Simulation summary

OFR2 run on InGa2AlAs4 (I-42m) finished: cell volume per atom = 23.8 Å³ per atom
HSE06 run on orthorhombic Li2ZnCl2Br2 (Cmmm, no. 65) finished: bulk modulus B0 = 25 GPa
HSE06 run on orthorhombic Au2HgSiS2Se2 (Fmm2, no. 42), on the lattice of Ag2HgSiS2Se2 finished: computed VBM–CBM gap = 0.45 eV
HSE06+D3(BJ) run on triclinic V2O5 (P-1, no. 2), +1% uniaxial strain along [100] (remark: without LO-TO splitting) finished: highest-frequency Γ mode without LO–TO splitting = 1103 cm-1 [expt.: unstrained V2O5 (layered V2O5 (PDF 41-1426), Pmmn): highest zone-centre phonon = 996 cm⁻¹ (powder, operando Raman spectroscopy)]
vdW-DF-cx run on trigonal ZrAl2Si2 (P-3m1, no. 164) finished: computed VBM–CBM gap = 0.00 eV
r²SCAN+D3(BJ) run on trigonal NbWSSe3 (P3m1, no. 156), at 4 GPa finished: cell volume per atom = 19.2 Å³ per atom
PET-OMat-S (machine-learned potential) run on Ga3NAs2 (I-4m2), +0.5% biaxial strain in the (001) plane finished: cell volume per atom = 19.2 Å³ per atom
r²SCAN run on anatase-type ZrO2 (I41/amd), at 4 GPa finished: cell volume per atom = 14.1 Å³ per atom [expt.: ZrO2 (P21/c) at ambient pressure: volume = 11.73 Å³/atom (298 K, diffraction)]
HSE06 run on TiNi2As2 (P-3m1) finished: lowest zone-centre optic mode frequency (negative when imaginary) = 86.13 cm-1
PBEsol run on orthorhombic Nb2Mo4RhPt (Pmmm, no. 47) finished: Debye temperature from elastic wave velocities = 381.9 K
MACE-MPA-0+D3(BJ) (machine-learned potential) run on orthorhombic K2Na2TiTe4 (C222, no. 21), -2% biaxial strain in the (100) plane finished: ΔE vs. the undeformed cell = 2.471 meV atom⁻¹, average in-plane stress (σxx + σyy)/2 (tensile > 0) = -0.557 GPa
MS-B86bl run on B2 VFe (remark: doubtful) finished: total magnetic moment per atom = 0.39 Bohr magnetons per atom [expt.: saturation moment per atom = 0.41 μB (saturation magnetisation)]